Calculations on rhombohedral ScBi₂AlO₆ (R3) with SCAN yield a cell volume per atom of 12 Å3/atom. With PBE, we obtain for Al$_2$HfMgO$_6$ (Imm2) a cell volume per atom of 10 Å3/atom. With PBE+U, we obtain for Tl2NiFeF7 (Imma) a largest on-site spin moment of 4.410 Bohr magnetons. With PBE+D3(BJ), we obtain for 2H-Ag ((0001) in-plane biaxial strain of +3%, no out-of-plane cell relaxation) (remark: doubtful) an energy relative to the unstrained structure of 20.77 meV/atom. Calculations on LiNbSe$_3$ (R-3c) (P = 16 GPa) with r2SCAN (remark: doubtful) yield an average DOS within approximately ±0.2 eV of the Fermi level of 0.115 states/eV per atom. Calculations on Fe4CdB4Pb (Cmmm) (at 4 GPa) with PBE yield an average DOS within approximately ±0.2 eV of the Fermi level of 0.540 states/eV per atom, a spin polarization P close to the Fermi level of 4.70 % and a largest on-site spin moment of 1.137 Bohr magnetons. Calculations on Bi$_2$Sr$_2$Zn (Ibam) (+1.2% strain applied along the [001] axis) with r2SCAN yield a cell volume per atom of 34 Å3/atom. With LDA, we obtain for a freestanding sheet of MoTe$_4$W a calculated energy band gap of 1.2 eV. Experiment gives LiPd2Sn (Fm-3m) a volume of 15.36 Å³/atom (diffraction). With r2SCAN, we obtain for LiPd2Sn (Fm-3m) a cell volume per atom of 16 Å3/atom. Calculations on OSTa (Pmn2$_1$) (P = 1.5 GPa) with PBEsol yield an average DOS within approximately ±0.2 eV of the Fermi level of 0.530 states/eV per atom. Calculations on MoO$_9$W$_2$ (Cmmm) with PET-OMat-S (machine-learned potential) yield a bulk modulus B$_0$ of 164 GPa. With PBE, we obtain for AsCoLi (P4/nmm) a unit cell dimension a of 3.750 Å, a unit cell dimension c of 6.149 Å, a crystal density of 5.409 g/cm3 and a mean nearest-neighbor separation of 2.468 Å. When NNaO3 (R-3c) is measured, the volume is 12.69 Å³/atom (diffraction). With PBE, we obtain for nitratine (NNaO$_3$) a cell volume per atom of 13 Å3/atom. Calculations on α-GeTe ((11-20)-plane biaxial strain: -1.5%) with PBEsol yield a calculated direct band gap of 0.406 eV. Experiment gives MgO3Ti (R-3) a band gap of 3.7 eV (geikielite). With r2SCAN, we obtain for ilmenite MgO$_3$Ti a calculated energy band gap of 4.0 eV. Calculations on NiPd (P-6m2) ((10-10)-layered antiferromagnetic order) with PBE yield a magnetic moment of 0.0 μB/atom.